Calculated properties

crystal & symmetry & case & experiment & theory & remark & result \\
\hline
La$_{3}$InN$_{2}$ & P6$_{3}$/mmc & (10-10) surface plane & - & DFT-r2SCAN & - & work function φ 2.65 eV \\
Bi$_{5}$Ir$_{3}$Mo$_{12}$O$_{48}$ & R3 & - & - & DFT-r2SCAN & - & G 13 GPa; elastic modulus 34 GPa \\
LaNbO$_{4}$ & I4$_{1}$/a & - & LaNbO4 (monoclinic fergusonite, C2/c): band gap = 4.35 eV (powder, UV-vis diffuse reflectance) & DFT-HSE06 & - & calculated direct band gap 5.85 eV \\
Ra$_{2}$Nb$_{2}$O$_{7}$ & Cmc2$_{1}$ & - & - & r2SCAN+rVV10 & - & density 7.24 g/cc; E$_{hull}$ (compound itself excluded from the hull) 26 meV per atom; atomization energy per atom 6.47 eV atom⁻¹ \\
Ti$_{13}$Si$_{4}$B$_{22}$ & Pmmm & - & - & DFT-PBEsol & - & heat of formation -1.02 eV atom⁻¹ \\
Hg$_{3}$Cd$_{8}$MoTe$_{8}$Se$_{4}$ & Cm & (101) surface plane & - & r2SCAN+rVV10 & perhaps lowered by a distortion & surface energy 0.37 J/m2 \\
ThCo & I4$_{1}$/amd & (001) surface plane, no spin & - & r2SCAN+rVV10 & - & surface energy 1.20 J/m2 \\
Ca$_{4}$Ir$_{6}$O$_{19}$ & I23 & (100) surface plane & - & DFT-r2SCAN & - & work function φ 5.28 eV \\
Cs2ZrSnTe4 & P2/m & (010) surface & - & r2SCAN+rVV10 & - & surface energy 0.32 J/m2 \\
Ba$_{2}$Pt & R-3m & - & - & r2SCAN+rVV10 & - & barrier height for layer gliding 0.81 meV/Å^2; energy barrier for interlayer sliding at the more resistant gap if two exist 0.81 meV/Å^2 \\
BiFeO$_{4}$ & Pmc2$_{1}$ & - & - & r2SCAN+U & - & volume per atom 13.2 Å³ per atom \\
ZrIrGa$_{2}$ & Cmcm & (111) surface plane & - & DFT-r2SCAN & - & work function φ 4.04 eV \\
Ag$_{7}$CmTiV$_{7}$O$_{8}$F$_{32}$ & P1 & - & - & DFT-r2SCAN & - & calculated electronic band gap 0.15 eV \\
NiAs-type RhBi & P6$_{3}$/mmc & - & - & DFT-r2SCAN & - & heat of formation -0.19 eV atom⁻¹ \\
HfGe2O6 & P42/mnm & - & - & r2SCAN, of the electrons alone, at long wavelengths & - & refraction index 2.062; birefringence magnitude 0.114 \\
Ba$_{16}$SrCu$_{8}$Te$_{7}$O$_{48}$ & P4/mmm & - & - & r2SCAN+U & the magnetic order is undecided & magnetization M 0.00 μB/atom \\